Simulation summary

Within PBE+D3(BJ), a nanosheet of TaSe2 (bilayer, parallel stacking, Se over Se) is found to have an a-axis length of 3.432 Å, a mean distance to the closest neighbouring atom of 2.598 Å, a thickness t measured between outermost atomic centres of 10.21 Å and a centre-to-centre interlayer spacing of 6.840 Å.

Within DFT-r2SCAN, vacancy-ordered double perovskite Cs2WCl6 [Fm-3m] is found to have a mean atomic volume of 30 Å³ per atom. When it is measured, the volume is 29.87 Å³/atom (293 K, diffraction).

A nanosheet of CuI was studied in PBE+D3(BJ), where its electron affinity equals 2.6 eV.

Within SCAN, a nanosheet of C (bilayer, parallel stacking, C over C) (remark: doubtful) is found to have a vacuum work function of 4.3 eV.